Crystal & Space group & measured & Method & Atomic volume [Å³/atom] \\
\hline
NaRb2P & P63/mmc & - & HSE06 & 34.1 \\
Sn8AuPd & C222 & - & r2SCAN & 24.8 \\
AlYGe & Cmcm & volume = 20.31 Å³/atom (diffraction) & PBE & 20.5 \\
CsPbO4C & Cm & - & r2SCAN & 18.8 \\
LaCoSi & P4/nmm & - & r2SCAN & 20.2 \\
B2H6 & P21/c & volume = 9.92 Å³/atom (diffraction) & r²SCAN+rVV10 & 8.7 \\
zircon-type HfSiO4 & - & volume = 10.73 Å³/atom (diffraction) & r²SCAN0 & 10.6 \\
PdCuNaO2 & Imma & - & r²SCAN+rVV10 & 14.2 \\